First-principles data

r2SCAN+rVV10 predicts that CsRb2TaTe5 in Cm has an atomic volume of 41 Å3/atom.
r2SCAN meta-GGA predicts that LuCoGa5 in P4/mmm has a calculated bandgap of 0.0 eV. Measurements on it find a band gap of 0 eV (a metal, no gap).
HSE06 hybrid DFT predicts that ZnCo2Se4 in Fd-3m, #227 has a calculated E_g (direct) of 1.80 eV.
r2SCAN meta-GGA gives LiB3O5 in Cmc21, #36 a calculated density of 3.01 g/cm3, an energy relative to competing phases of 111 meV/atom and an E_coh of 6.29 eV per atom. In the lab, LiB3O5 (Pna21) shows a density of 2.47 g/cm³ (298 K).